Simulation summary

monoclinic LaYTl2S4 (P2/m, monoclinic) was studied in DFT (r2SCAN), where its distance from sulfur to the closest atom in its first coordination shell equals 2.766 angstrom and its longest S–neighbour distance in the first coordination sphere equals 3.322 angstrom. tetragonal Sc2NbZn (P4/mmm, tetragonal) (-1.2% biaxial strain in the (100) plane) was studied in DFT (PBEsol), where its density of states N(E) averaged over approximately E_F ± 0.2 eV equals 0.886 states/eV per atom, its mean magnitude of the group velocity on the Fermi surface equals 2.982 10⁵ m/s, its strain energy per atom equals 2.731 meV per atom and its average in-plane normal stress (+ tensile, − compressive) equals -2.004 GPa. Within hybrid DFT (HSE06), cubic LiHfPtIn (F-43m, cubic) (remark: without LO-TO splitting) is found to have a top zone-centre optical mode of 378 cm-1. As measured, Ni3V2O8 (Cmce) has an ordered moment of 2.4 μB (single crystal, for Ni, 0.1 K, single-crystal neutron diffraction). Ni3V2O8 (P-1) was studied in MS0, where its maximum atom-resolved spin moment equals 1.688 Bohr magnetons. Within DFT (LDA), cubic Ca2ScTaO6 (Fm-3m, cubic) is found to have an electron effective mass m* of 0.51 m0. Within PET-OMat-S (machine-learned potential), MnCo5 (P-62m) is found to have a B_0 of 95 GPa. rhombohedral BaAgF6 (R-3m, rhombohedral) was studied in hybrid DFT (HSE06), where its density of states N(E) averaged over approximately E_F ± 0.2 eV equals 0.618 states/eV per atom. Within hybrid DFT (HSE06), orthorhombic Pb3S4 (Pbam, orthorhombic) is found to have a computed band gap of 0.5 eV. Sn2SiC (P3m1) was studied in hybrid DFT (HSE06), where its density of states N(E) averaged over approximately E_F ± 0.4 eV equals 0.090 states/eV per atom. Within DFT (r2SCAN), monoclinic ordered TiTa0.5Nb0.5Cu4 (C2/m, monoclinic) (-1% biaxial strain in the (010) plane) is found to have an atomic volume of 13 A^3/atom. Within hybrid DFT (HSE06), orthorhombic CaAg2GeS4 (I222, orthorhombic) (+1.5% uniaxial strain along [100], other dimensions held) is found to have a computed direct band gap of 1.819 eV. InGaBi2S2 (Cm) was studied in BEEF-vdW, where its atomic volume equals 32 A^3/atom. Within SevenNet-l3i5+D3(BJ) (machine-learned potential), monoclinic BiRhI6 (C2, monoclinic) (-2.25% uniaxial strain along [100]) is found to have an atomic volume of 37 A^3/atom. hexagonal NaCuS (P-6m2, hexagonal) was studied in DFT (PBEsol), where its wavenumber of the lowest-lying optical phonon at the Brillouin zone centre (negative if imaginary) equals 136.0 cm-1, its lattice contribution to the c-axis thermal conductivity at 300 K equals 1.409 W/(m·K) and its average κ_L at 300 K (isotopically pure) equals 3.131 W/(m·K). Within rVV10, trigonal Sc2B (P-3m1, trigonal) is found to have a formation energy of 0.0 eV/atom. Within HISS, hexagonal PtRh (P-6m2, hexagonal) (remark: without LO-TO splitting) is found to have a top zone-centre optical mode of 207 cm-1. tetragonal AgCuZnSiTe4 (I-4, tetragonal) was studied in PET-OMAD-S (machine-learned potential), where its formation energy equals -0.1 eV/atom. ZrTi4VN6 (R3) was studied in PET-OMat-S (machine-learned potential), where its atomic volume equals 10 A^3/atom. Experimentally, unstrained RbCu2VS4 (Ama2) has a band gap of 1.45 eV (optical measurement). RbCu2VS4 (Ama2) (+2.25% shear strain between [100] and [010]) was studied in DFT (LDA), where its computed direct band gap equals 1.196 eV. rhombohedral ordered Ga0.5Al0.5P (R3m, rhombohedral) was studied in hybrid DFT (HSE06), where its wavenumber of the lowest-lying optical phonon at the Brillouin zone centre (negative if imaginary) equals 74.19 cm-1. Within DD-PBE0+SOC, orthorhombic LiLu2O3H (Immm, orthorhombic) is found to have a computed direct band gap of 5.212 eV. Within DFT (PBEsol), Au4In7Cu (P-43m) is found to have a density of states N(E) averaged over approximately E_F ± 0.4 eV of 0.379 states/eV per atom. tetragonal AuPd (I4_1/amd, tetragonal) (on the lattice of PtPd) was studied in TM (remark: doubtful), where its mean magnitude of the group velocity on the Fermi surface equals 3.593 10⁵ m/s. Within hybrid DFT (HSE06), trigonal Ca3Fe2PbO9 (P-3m1, trigonal) (on the lattice of Ba3Fe2PbO9) is found to have a density of states N(E) averaged over approximately E_F ± 0.4 eV of 0.078 states/eV per atom, a spin polarization ratio near the Fermi energy of 92.14 % and a maximum atom-resolved spin moment of 3.683 Bohr magnetons. rhombohedral ordered Cd0.2Hg0.4Zn0.4Se (R3m, rhombohedral) was studied in DFT (r2SCAN), where its atomic volume equals 27 A^3/atom. hexagonal NbRuSi (P-6m2, hexagonal) (+1% biaxial strain in the (10-10) plane) was studied in hybrid DFT (HSE06), where its wavenumber of the lowest-lying optical phonon at the Brillouin zone centre (negative if imaginary) equals 130.6 cm-1. Within DFT (r2SCAN), hexagonal LaPt4Pd (P-6m2, hexagonal) is found to have a formation energy of -0.8 eV/atom. Within SCAN, orthorhombic LuRhPtAu (Pmmm, orthorhombic) (on the lattice of ScRhPtAu) is found to have a density of states N(E) averaged over approximately E_F ± 0.2 eV of 0.700 states/eV per atom and a mean magnitude of the group velocity on the Fermi surface of 3.659 10⁵ m/s. Within DFT (PBEsol), triclinic Bi3SbGe2O10 (P1, triclinic) is found to have a B_0 of 64 GPa. tetragonal CaFeCoSi2 (I-4m2, tetragonal) was studied in BEEF-vdW, where its atomic volume equals 15 A^3/atom. Within DFT (PBEsol), Rb2SrPb2Se4 (C2/m) is found to have a wavenumber of the lowest-lying optical phonon at the Brillouin zone centre (negative if imaginary) of 28.94 cm-1. Within MACE-MPA-0 (machine-learned potential), hexagonal NbPt3 (P6_3/mmc, hexagonal) is found to have a shear modulus (VRH average) of 99.64 GPa, an E_Hill of 265.6 GPa, an elastic stiffness coefficient c11 of 427.5 GPa, an elastic stiffness coefficient c12 of 207.6 GPa, an elastic stiffness coefficient c13 of 174.5 GPa and an elastic stiffness coefficient c33 of 415.4 GPa.